Computed values

KV2O4(IO3)3 (Ima2) by rVV10 => lattice parameter a 13.952 Å, lattice constant b 10.333 Å, unit-cell parameter c 8.005 Å; vs expt.: a = 14.136, b = 10.201, c = 8.064 Å (293 K, diffraction, on the paper's own axes)
NaIn(TeO3)2 (Pbca) by r2SCANh => lattice parameter a 8.304 Å, lattice constant b 13.610 Å, unit-cell parameter c 10.630 Å; vs expt.: a = 8.265, b = 13.568, c = 10.673 Å (298 K, diffraction, on the paper's own axes)
Ru-Ga compound RuGa2 (Fddd) by r2SCAN => lattice parameter a 4.728 Å, lattice constant b 8.190 Å; vs expt.: a = 8.19, c = 8.712 Å (orthorhombic TiSi2 type, ceramic, powder XRD, on the paper's own axes)
KSi2P3 (C2/c) by vdW-DF-cx => lattice parameter a 10.129 Å, lattice constant b 10.128 Å, unit-cell parameter c 21.072 Å, angle between the a and c axes 96.90 °
wurtzite-stannite Li2CdGeS4 by revPBE+D3 => lattice parameter a 7.706 Å, lattice constant b 6.658 Å, unit-cell parameter c 6.317 Å; vs expt.: a = 7.737, b = 6.85, c = 6.369 Å (296 K, diffraction, on the paper's own axes)
cubic BaF2 by rev-vdW-DF2 => lattice parameter a 6.192 Å; vs expt.: a = 6.2 Å (cubic, 300 K)
half-Heusler TiPtSn by revPBE => lattice parameter a 6.261 Å; vs expt.: a = 6.16 Å (diffraction)
LaPt (Cmcm) by vdW-DF2 => lattice parameter a 4.116 Å, lattice constant b 11.834 Å, unit-cell parameter c 4.649 Å; vs expt.: a = 3.974, b = 11.037, c = 4.558 Å (on the paper's own axes)
double perovskite Ba2GdNbO6 (I4/m) by LDA => lattice parameter a 5.883 Å, unit-cell parameter c 8.455 Å; vs expt.: a = 5.994, c = 8.511 Å (tetragonal)
Zr2InC MAX phase by MS2 => lattice parameter a 3.347 Å, unit-cell parameter c 14.972 Å; vs expt.: a = 3.349 Å (powder, X-ray diffraction)
Ba6BiB3S12 (P21/c) by r2SCAN+rVV10 => lattice parameter a 12.902 Å, lattice constant b 21.126 Å, unit-cell parameter c 8.367 Å, angle between the a and c axes 101.57 °
Pb2VO2(SeO3)2Cl (P2_1) by HSE06+D3 => lattice parameter a 8.266 Å, lattice constant b 5.260 Å, unit-cell parameter c 10.628 Å, angle between the a and c axes 111.67 °; vs expt.: a = 8.333, b = 5.317, c = 10.71 Å (single crystal, 293 K, single-crystal X-ray diffraction, on the paper's own axes)
calcium iridium oxide (CaIrO3) (Cmcm) by vdW-DF-cx => lattice parameter a 3.176 Å, lattice constant b 9.690 Å, unit-cell parameter c 7.273 Å; vs expt.: a = 3.135, b = 9.877, c = 7.296 Å (100 K, diffraction, on the paper's own axes)
palladium hydride (PdH) (Fm-3m) by vdW-DF3-opt2 => lattice parameter a 4.105 Å; vs expt.: a = 4.095 Å (powder, 100 K, X-ray diffraction)
Rb2Zn3(SeO3)4 (P2_1/c) by r2SCANh => lattice parameter a 14.076 Å, lattice constant b 7.078 Å, unit-cell parameter c 14.851 Å, angle between the a and c axes 94.93 °
europium fluoride (EuF3) (Pnma) by RPBE (remark: it relaxed far from the starting structure) => lattice parameter a 6.424 Å, lattice constant b 7.174 Å, unit-cell parameter c 5.175 Å; vs expt.: a = 6.623, b = 7.018, c = 4.396 Å (293 K, X-ray diffraction, on the paper's own axes)
Bi2O2Se (I4/mmm) by r2SCAN+D3 => lattice parameter a 3.876 Å, unit-cell parameter c 12.190 Å; vs expt.: a = 3.88, c = 12.16 Å (tetragonal layered)
tetragonal Mn2B (I4/mcm) by RPBE => lattice parameter a 5.103 Å, unit-cell parameter c 4.203 Å; vs expt.: a = 5.15, c = 4.21 Å (CuAl2 type (C16))
neodymium scandium oxide (NdScO3) (Pnma) by vdW-DF2 => lattice parameter a 5.922 Å, lattice constant b 8.188 Å, unit-cell parameter c 5.690 Å; vs expt.: a = 5.776, b = 8.003, c = 5.576 Å (orthorhombic perovskite, Pnma setting, powder X-ray diffraction, on the paper's own axes)
monoclinic GaTe (C2/m) by r2SCAN => lattice parameter a 18.251 Å, lattice constant b 4.101 Å, unit-cell parameter c 10.832 Å, angle between the a and c axes 107.55 °; vs expt.: a = 17.404, b = 4.077, c = 10.456 Å (on the paper's own axes)
gallium tin selenide (Ga4SnSe7) (Pc) by MS2 => lattice parameter a 7.631 Å, lattice constant b 6.735 Å, unit-cell parameter c 13.130 Å, angle between the a and c axes 106.39 °; vs expt.: a = 7.577, b = 6.666, c = 13.023 Å (293 K, X-ray diffraction, on the paper's own axes)
spinel Tm2CdS4 by RPBE => lattice parameter a 11.306 Å; vs expt.: a = 11.1 Å (spinel)
C15 LaPt2 (Fd-3m) by PBEsol => lattice parameter a 7.744 Å; vs expt.: a = 7.776 Å (C15)
La-Au compound LaAu (Pnma) by r2SCAN => lattice parameter a 7.653 Å, lattice constant b 4.880 Å, unit-cell parameter c 5.924 Å; vs expt.: a = 7.605 Å (single crystal, 295 K, single-crystal X-ray diffraction, on the paper's own axes)